Simulation summary

[r2SCAN meta-GGA] Y₅Pd₂Cd (I4/mcm): largest atomic moment = 0.07 μB, magnetisation = 0.04 T, size of the spin polarisation at Fermi level = 3 %, lead of parallel spins over the best other order = 4 meV per magnetic atom
[r2SCAN meta-GGA] Eu2BN2Cl (R-3m): volume = 19.7 Å³/atom
[HSE06 hybrid DFT] Ag₂HgOBr₂ (Cmc2₁): calculated band gap = 1.66 eV
[VASP (PBEsol with hybrid band edges)] SiC (polytype 4H, dopant Al, dopant concentration 10^20.2/cm³, growth temp. 2100 °C, anion share 1): log10 of the holes per cm³ = 17.81, supersaturation = -0.0284 eV
[r2SCAN meta-GGA] YGaSe₂ (R3̄m): formation energy = -1.41 eV/atom
[r2SCAN+D4] yttrium(III) bromide (R3̄): net magnetic moment = 0.00 μB/atom
[r2SCAN+rVV10] Y2RuPd (Fm-3m): volume = 20.1 Å³/atom
[r2SCAN meta-GGA] CsLiH2 (Cmce): volume = 19.5 Å³/atom
[r2SCAN+rVV10] LiRaPt₂Al₂ (P3̄m1): volume = 21.1 Å³/atom
[r2SCAN+rVV10] InGeSbO₆(0001) slab (P312): surface energy = 1.55 J/m2
[r2SCAN meta-GGA] LiSrPtSb (F4̄3m): density = 8.12 g/cm³, energy above competing phases = 263 meV/atom, cohesive energy = 3.63 eV/atom, states at Fermi level = 0.02 per eV per atom
[r2SCAN meta-GGA] LaRh3B2 (P6/mmm): volume = 13.6 Å³/atom; vs experimental value: volume 13.63 Å³/atom (diffraction)
[r2SCAN meta-GGA] LaMgPbSb (P4/nmm): formation energy = -0.74 eV/atom
[VASP (PBE-D3)] zeolitic SiO₂ (IZA code STF) under 6 bar at 355 K, 5% Cl₂, bal. N₂, swing to P_low = 0.02 bar: working capacity = 0.716 mmol/g
[PBEsol with the dimer method] AlAs (In knock-on, strain +2.4%): barrier against return = 0.215 eV
[r2SCAN+rVV10] Hf(HPO₃)₂ (P3̄m1): formation energy = -2.36 eV/atom